MoTiSSe<sub>3</sub> (#156) (-0.8% biaxial strain parallel to (0001)) was studied in vdW-DF3-opt2, where its electronic density of states near the Fermi level (within about 0.2 eV) equals 0.299 states/eV per atom, its energy difference ΔE with respect to the unstrained lattice equals 1.664 meV atom⁻¹ and its mean in-plane stress σ<sub>∥</sub> (positive = tensile) equals -1.601 GPa. Within DFT (r2SCAN), InSc<sub>2</sub>N<sub>3</sub> (#164) (under uniaxial strain of +0.5% in the [0001] direction) is found to have a volume of 11.9 Å^3/atom. Within hybrid DFT (HSE06), SnSiAs<sub>2</sub> (#122) (remark: without LO-TO splitting) is found to have an ω<sub>max</sub>(Γ) of 405 cm^-1. Within hybrid DFT (HSE06), RhRuReGe (#216) (remark: without LO-TO splitting) is found to have an ω<sub>max</sub>(Γ) of 156 cm^-1. SnHfS<sub>2</sub>Te<sub>2</sub> (#156) (under uniaxial strain of +3% in the [11-20] direction) was studied in r2SCAN+D3(BJ) (remark: doubtful: two programs disagree under rVV10), where its lattice constant c equals 12.81 Å. Within DFT (r2SCAN), aluminum monoxide (#71) is found to have a wavenumber of the lowest-lying optical phonon at the Brillouin zone centre (negative if imaginary) of 338.3 cm^-1, a mean κ<sub>lat</sub> (T = 300 K) of 49.64 W/(m K) and a directionally averaged lattice thermal conductivity at 300 K without isotope scattering of 49.67 W/(m K). MgSc2O4 (Cmcm) was studied in DFT-PBEsol, where its effective mass of electrons equals 1.11 m0. Hg<sub>7</sub>S<sub>5</sub>Te<sub>2</sub> (#160) (in the Cd<sub>7</sub>S<sub>5</sub>Te<sub>2</sub> lattice) was studied in DFT (r2SCAN), where its mean nearest-neighbour (NN) spacing equals 2.583 Å and its mean Hg-site bond distance (CN = 4) equals 2.635 Å. ferrous pyrophosphate (#12) was studied in rev-vdW-DF2, where its maximum atom-resolved spin moment equals 3.596 Bohr magnetons. Within TPSS, GaRhRuSc (#216) is found to have an electronic density of states near the Fermi level (within about 0.2 eV) of 0.656 states/eV per atom and an average v<sub>F</sub> of 4.285 10⁵ m/s. In<sub>3</sub>AlGeO<sub>8</sub> (#8) was studied in DFT (r2SCAN), where its formation energy equals -1.97 eV atom⁻¹. Within vdW-DF-cx, InAl5As3Sb3 (P3m1) is found to have a computed band-gap energy of 0.34 eV. Within MACE-MPA-0 (machine-learned potential), Ga2Al3N5 (R3m) is found to have a bulk elastic modulus of 179 GPa. Zr2Al (I4/mcm) was studied in r2SCAN+SOC, where its formation energy equals -0.37 eV atom⁻¹. BaRh2Cu (R-3m) was studied in DFT-PBEsol, where its formation energy equals -0.04 eV atom⁻¹. Within HISS, LuRhAu2 (P4/mmm) (remark: without LO-TO splitting) is found to have an ω<sub>max</sub>(Γ) of 162 cm^-1. ZrAl<sub>2</sub>MgO<sub>6</sub> (#164) was studied in r2SCAN+rVV10 (remark: doubtful), where its effective mass of electrons equals 4.77 m0. Within DFT (r2SCAN), MgZnGeS4 (I-4) (on the lattice of CdZnGeS4) (remark: without LO-TO splitting) is found to have an ω<sub>max</sub>(Γ) of 378 cm^-1. Within rev-vdW-DF2, silica (#14) is found to have a computed smallest valence-to-conduction band gap at the same k-point of 5.462 eV. Experimentally, SiO2 (P42/mnm) has an optical gap of 8.75 eV (single crystal, 290 K, optical absorption threshold). As<sub>3</sub>AlN<sub>3</sub>P (#156) was studied in MACE-MPA-0 (machine-learned potential), where its formation energy equals 0.14 eV atom⁻¹. Within mBEEF, CsBC (P-6m2) is found to have an electronic density of states near the Fermi level (within about 0.2 eV) of 0.064 states/eV per atom. Sc<sub>3</sub>AsS<sub>2</sub>Se<sub>4</sub> (#8) (+2.25% strain along [010], no Poisson relaxation) was studied in HSE06+D3(BJ), where its computed band-gap energy equals 1.43 eV. CaSiO3 (Cmcm) was studied in DFT-PBEsol (remark: without LO-TO splitting), where its ω<sub>max</sub>(Γ) equals 778 cm^-1. Within hybrid DFT (HSE06), AlSnNaF<sub>6</sub> (#1) is found to have a computed smallest valence-to-conduction band gap at the same k-point of 5.870 eV and a hole effective mass (harmonic mean over directions) of 2.051 m0. Within MACE-MPA-0 (machine-learned potential), PbTl<sub>2</sub>I<sub>4</sub> (#12) is found to have a volume of 45.8 Å^3/atom. FeCuBaYO<sub>5</sub> (#99) (+2% strain along [001], no Poisson relaxation) was studied in DFT (r2SCAN) (remark: not the ground state), where its electronic density of states near the Fermi level (within about 0.2 eV) equals 0.109 states/eV per atom, its spin polarization P close to the Fermi level equals 33.89 %, its maximum atom-resolved spin moment equals 3.798 Bohr magnetons, its energy difference ΔE with respect to the unstrained lattice equals 1.564 meV atom⁻¹ and its uniaxial stress (tension positive) equals 1.872 GPa. Cs3VO4 (Imm2) was studied in HISS, where its computed smallest valence-to-conduction band gap at the same k-point equals 5.771 eV. Within DFT-PBEsol, BaFI (#187) is found to have a volume of 29.3 Å^3/atom. As measured, BaFI (P4/nmm) has a volume of 28.74 Å³/atom (diffraction). Sr<sub>4</sub>N<sub>2</sub>HCl (#166) was studied in r2SCAN+D3(BJ)-ATM, where its volume equals 21.1 Å^3/atom. Within rSCAN, K<sub>2</sub>Fr<sub>2</sub>OBrCl (#107) is found to have a formation energy of -1.68 eV atom⁻¹. AlLaSe<sub>2</sub> (#11) was studied in HSE12, where its computed band-gap energy equals 1.43 eV. Rb4LiH5 (R-3m) was studied in DFT-PBEsol, where its volume equals 22.1 Å^3/atom.